Within PET-OMAD-S (machine-learned potential), MgCd₂S₃ [P3̄m1] is found to have a V/N of 19.0 A^3/atom.

AgAlGe [F4̄3m] was studied in PET-OMAD-S (machine-learned potential), where its V/N equals 19.0 A^3/atom.

Within optB86b-vdW, Rb2CAs2 [C2/m] is found to have a V/N of 34.2 A^3/atom.

Within PBEsol, K₂MgGeS₄ [I4̄2m] is found to have a V/N of 23.2 A^3/atom.

NaAlHfO₄ [I4̄] was studied in TM, where its V/N equals 15.9 A^3/atom.

Ba2Sr2InGa3Al4 [I4mm] was studied in PBEsol+D3, where its V/N equals 25.9 A^3/atom.

Within SOGGA11, CdTe [P4₂/mnm] is found to have a V/N of 40.5 A^3/atom. When CdTe (F-43m) is measured, the volume is 34.01 Å³/atom (diffraction).

Within rigid-ion Morse (force field), BaSrZn4O6 [C2/m] is found to have a V/N of 12.5 A^3/atom.

Within HSE06, SrYAl₄ [I4̄m2] is found to have a V/N of 24.8 A^3/atom.

Within LAK, PdGa₂ [Fm3̄m] is found to have a V/N of 18.4 A^3/atom.

Within PBEsol, Zn₃Al [Cmmm] is found to have a V/N of 14.7 A^3/atom.

Within PBEsol, orthorhombic LaScO₃ [Pnma] (+1.6% biaxial strain in the (001) plane) is found to have a V/N of 13.3 A^3/atom. In experiments on unstrained LaScO3 (Pnma), the volume is 13.31 Å³/atom (diffraction).